1. zinc-blende gallium antimonide (space group F-43m): PBEsol+D3 shear modulus (Hill average) 31.71 GPa, Young's modulus (Hill average) 79.19 GPa, elastic constant C11 81.85 GPa, elastic constant C12 37.83 GPa, elastic constant C44 40.50 GPa, Poisson's ratio (Hill average) 0.249 [expt.: shear modulus = 34 GPa (polycrystal, 298 K), Young's modulus = 76 GPa (cubic, 298 K), C11 = 88.38 GPa (zinc blende, 300 K), C12 = 40.27 GPa, C44 = 43.2 GPa (300 K), Poisson's ratio = 0.31 (zincblende)]